Simulation summary

Task: estimate the r2SCAN with independent particles and HSE06's gap, where absorption reaches 1 per μm result for platinum diselenide [P-3m1] (r2SCAN-optimized structure) (remark: by direct transitions alone, 0.42 eV above the indirect gap).
Answer: computed optical gap 1.27 eV
When PtSe2 (1T, P-3m1) is measured, the band gap is 0.62 eV (film, bilayer, scanning tunneling spectroscopy).

Q: What does G0W0 and the Wannier-Mott model, for the lowest exciton, which may be dark or indirect give for CdSc₂S₄ [Fd-3m] (r2SCAN-optimized structure) (remark: with the binding by the Wannier–Mott model)?
A: The computed optical gap is 2.40 eV.
Experiment gives it an optical gap of 2.3 eV (spinel, optical absorption).

Q: What does G0W0 and the Wannier-Mott model, for the lowest exciton, which may be dark or indirect give for cubic boron arsenide (r2SCAN-optimized structure) (remark: estimated for the indirect exciton, with the direct one at 4.27 eV, and with the binding by the Wannier–Mott model)?
A: The computed optical gap is 2.05 eV.
As measured, it has a band gap of 1.82 eV (cubic (zinc blende), single crystal, 300 K, UV-visible absorption).

Task: estimate the r2SCAN with independent particles and r2SCAN's gap, where absorption reaches 1 per μm result for rock-salt strontia [Fm-3m] (r2SCAN-optimized structure) (remark: by direct transitions alone, 0.08 eV above the indirect gap).
Answer: computed optical gap 3.88 eV
When it is measured, the band gap is 5.8 eV.

Q: What does r2SCAN with independent particles and r2SCAN's gap, where absorption reaches 1 per μm give for β-lithium gallium oxide (r2SCAN-optimized structure)?
A: The computed optical gap is 4.03 eV.
Experiment gives it a band gap of 5.6 eV (powder, optical band gap).

Q: What does r2SCAN+rVV10 with independent particles and HSE06's gap, where absorption reaches 1 per μm give for tetraindium tritelluride [Pnnm] (lattice parameters and atomic positions from r2SCAN+rVV10)?
A: The computed optical gap is 0.51 eV.
Experimentally, it has a band gap of 0.48 eV.

Task: estimate the G0W0 and the Bethe-Salpeter equation, for the lowest exciton, which may be dark or indirect result for B2 cesium iodide (lattice parameters and atomic positions from r2SCAN+rVV10) (remark: estimated for the indirect exciton, with the direct one at 5.87 eV).
Answer: computed optical gap 5.78 eV
In experiments on it, the band gap is 6.0 eV (approximate, undoped).

Task: estimate the G0W0 and the Bethe-Salpeter equation, for the lowest exciton, which may be dark or indirect result for cotunnite-type PbBr2 [Pnma] (on the r2SCAN+rVV10 structure) (remark: estimated for the indirect exciton, with the direct one at 4.52 eV).
Answer: computed optical gap 4.38 eV
Experimentally, it has an optical gap of 3.97 eV (8 K, polarized reflectance).

Q: What does G0W0 and the Wannier-Mott model, for the lowest exciton, which may be dark or indirect give for marcasite-type ruthenium diarsenide [Pnnm] (r2SCAN-optimized structure) (remark: estimated for the indirect exciton, with the direct one at 1.09 eV, and with the binding by the Wannier–Mott model)?
A: The computed optical gap is 0.83 eV.
When RuAs2 (Pnnm) is measured, the band gap is 0.69 eV (powder, temperature-dependent resistivity).

Task: estimate the r2SCAN+rVV10 with independent particles and r2SCAN+rVV10's gap, where absorption reaches 1 per μm result for weissbergite (thallium antimony sulfide) (lattice parameters and atomic positions from r2SCAN+rVV10).
Answer: computed optical gap 1.75 eV
Measurements on it find a band gap of 1.54 eV (300 K, indirect, electroabsorption).

Task: estimate the r2SCAN+rVV10 with independent particles and HSE06's gap, where absorption reaches 1 per μm result for 2H-MoSe2 [P63/mmc] (on the r2SCAN+rVV10 structure) (remark: by direct transitions alone, 0.43 eV above the indirect gap).
Answer: computed optical gap 1.82 eV
As measured, MoSe2 (P63/mmc) has a band gap of 1.09 eV (indirect, bulk).

Q: What does G0W0 and the Wannier-Mott model, for the lowest exciton, which may be dark or indirect give for SrCd₂Sb₂ [P-3m1] (lattice parameters and atomic positions from r2SCAN+rVV10) (remark: with the binding by the Wannier–Mott model)?
A: The computed optical gap is 0.67 eV.

Task: estimate the r2SCAN with independent particles and HSE06's gap, where absorption reaches 1 per μm result for chalcopyrite copper gallium selenide [I-42d] (r2SCAN-optimized structure).
Answer: computed optical gap 1.44 eV
In experiments on it, the band gap is 1.73 eV (chalcopyrite, low temperature).

Task: estimate the G0W0 and the Bethe-Salpeter equation, for the lowest exciton, which may be dark or indirect result for K3NaSn3Se8 [P4/nbm] (on the r2SCAN+rVV10 structure).
Answer: computed optical gap 2.66 eV
In the lab, K3NaSn3Se8 (tetragonal) shows a band gap of 2.2 eV.

Q: What does r2SCAN with independent particles and HSE06's gap, where absorption reaches 1 per μm give for calcium fluoride [Fm-3m] (r2SCAN-optimized structure) (remark: by direct transitions alone, 0.27 eV above the indirect gap)?
A: The computed optical gap is 9.72 eV.
Experimentally, it has a band gap of 11.6 eV (band edge from absorption shoulder above the 11.2 eV exciton peak, VUV optical spectroscopy).

Q: What does r2SCAN with independent particles and HSE06's gap, where absorption reaches 1 per μm give for Ag3CuS2 [I41/amd] (on the r2SCAN structure)?
A: The computed optical gap is 1.55 eV.
Measurements on Ag3CuS2 (I41/amd) find an optical gap of 1.05 eV (at room temperature, by diffuse reflectance, on a powder).

Task: estimate the r2SCAN with independent particles and HSE06's gap, where absorption reaches 1 per μm result for orthorhombic lanthanum gallate [Pnma] (r2SCAN-optimized structure) (remark: by direct transitions alone, 0.17 eV above the indirect gap).
Answer: computed optical gap 5.59 eV
When LaGaO3 (Pnma) is measured, the band gap is 4.4 eV (orthorhombic perovskite).

Q: What does r2SCAN with independent particles and HSE06's gap, where absorption reaches 1 per μm give for sillenite Bi₁₂GeO₂₀ (r2SCAN-optimized structure) (remark: by direct transitions alone, 0.36 eV above the indirect gap)?
A: The computed optical gap is 3.98 eV.
In experiments on Bi12GeO20 (I23), the optical gap is 3.0 eV (approximate absorption edge).

Q: What does r2SCAN+rVV10 with independent particles and HSE06's gap, where absorption reaches 1 per μm give for LiBa₄Ga₅Se₁₂ [P-42₁c] (lattice parameters and atomic positions from r2SCAN+rVV10)?
A: The computed optical gap is 3.00 eV.

Q: What does G0W0 and the Bethe-Salpeter equation, for the lowest exciton, which may be dark or indirect give for CsBa2SnS4Cl [P21/c] (on the r2SCAN+rVV10 structure)?
A: The computed optical gap is 3.78 eV.
When CsBa2SnS4Cl (α, monoclinic) is measured, the band gap is 2.6 eV.

Q: What does G0W0 and the Bethe-Salpeter equation, for the lowest exciton, which may be dark or indirect give for InF3 [R-3c] (on the r2SCAN structure)?
A: The computed optical gap is 7.50 eV.
Experimentally, it has a band gap of 8.2 eV.

Q: What does G0W0 and the Wannier-Mott model, for the lowest exciton, which may be dark or indirect give for ZrSeS [P3m1] (lattice parameters and atomic positions from r2SCAN+rVV10) (remark: estimated for the indirect exciton, with the direct one at 2.21 eV, and with the binding by the Wannier–Mott model)?
A: The computed optical gap is 1.52 eV.
Experimentally, ZrSeS (P-3m1) has a band gap of 1.46 eV (single crystal, n-type, approximate).

Task: estimate the r2SCAN+rVV10 with independent particles and HSE06's gap, where absorption reaches 1 per μm result for monoclinic germanium phosphide (lattice parameters and atomic positions from r2SCAN+rVV10) (remark: by direct transitions alone, 0.52 eV above the indirect gap).
Answer: computed optical gap 1.63 eV
As measured, it has a band gap of 0.9 eV.

Q: What does G0W0 and the Bethe-Salpeter equation, for the lowest exciton, which may be dark or indirect give for CsIO3 [R3m] (on the r2SCAN structure)?
A: The computed optical gap is 4.80 eV.
In the lab, it shows a band gap of 4.2 eV (powder).